Calculated properties

1. L12 Pd₃Sn in Pm3̄m, cubic, (111) plane strained biaxially by -1.5%: r2SCAN (remark: without LO-TO splitting) top optical phonon 215 cm-1
2. Sr3Sc2Cu2O5Se2 in I4/mmm: r2SCAN+D3(BJ) (remark: without LO-TO splitting) top optical phonon 758 cm-1
3. Hf₃Zn₂In in P4/mmm, tetragonal, under uniaxial strain of +1% in the [001] direction: HSE06 (remark: without LO-TO splitting) top optical phonon 180 cm-1
4. Sr₂In₂O₅ in C2/m, monoclinic: PBEsol (remark: without LO-TO splitting) top optical phonon 566 cm-1
5. SnSiGe2 in Pm: GFN1-xTB (tight binding) (remark: without LO-TO splitting) top optical phonon 369 cm-1
6. Ba₂Rh₂Zn in R3̄m, rhombohedral, (0001) plane strained biaxially by -0.8%: PBEsol (remark: doubtful: the cells may differ in a second way, such as a distortion that only some of them made, so their differences needn't come from the stated change; without LO-TO splitting) top optical phonon 216 cm-1
7. SrSnH6 in Fm-3m: SevenNet-0 (machine-learned potential) (remark: without LO-TO splitting) top optical phonon 1623 cm-1
8. chalcostibite CuSbS₂, (100) plane strained biaxially by +2.4%: r2SCAN (remark: without LO-TO splitting) top optical phonon 336 cm-1; vs observed: CuSbS2 (chalcostibite, Pnma): highest zone-centre phonon 335 cm⁻¹ (film, Raman)